Formula & Symmetry & Theory & Remark & Heat of formation [eV atom⁻¹] & measured \\
\hline
Ca2TlTaO6 & P4/mmm & r2SCAN+D3(BJ) & - & -2.4 & - \\
Mg2PbAsBr3 & P4/mmm, #123 & PET-OMat-S (machine-learned potential) & - & -0.9 & - \\
In$_3$NPSb & P3m1 & PBEsol & - & 0.1 & - \\
InB4N3As2 & Cm & r2SCAN+D3(BJ) & - & -0.2 & - \\
CaHfS$_3$ (calcium hafnium sulfide) & P3m1 & PBE & - & -1.6 & - \\
ScGa2AlO6 & R3 & TPSS & doubtful: it includes the strain energy of another functional's geometry & -2.6 & - \\
zinc-blende gallium mononitride & F$\bar{4}$3m & PBE & - & -0.5 & GaN (P63mc): formation enthalpy = -100 kJ/mol \\
Ga$_3$As$_2$Sb & I$\bar{4}$m2 & PBE & - & -0.3 & - \\
Ag2AlGaSe4 & Aem2 & r2SCAN & doubtful: it includes the strain energy of another functional's geometry & -0.6 & - \\
Co4Zr2Si5 & Ibam & PBE & - & -0.6 & - \\
VRuSi & F$\bar{4}$3m & r2SCAN+rVV10 & - & -0.3 & - \\
MgZn4O8 & F-43m & PBE & - & -0.7 & - \\
CaLiNiP2 & I-4m2 & PBEsol & - & -0.9 & - \\
RhNiCuAl & P4mm & PBEsol & - & -0.2 & - \\
Y2TaNbO8 & P2 & LAK & doubtful: it includes the strain energy of another functional's geometry & -3.6 & - \\
ordered FeSe$_{0.25}$Te$_{0.75}$ & P4mm & PBE+D3(BJ) & - & -0.1 & - \\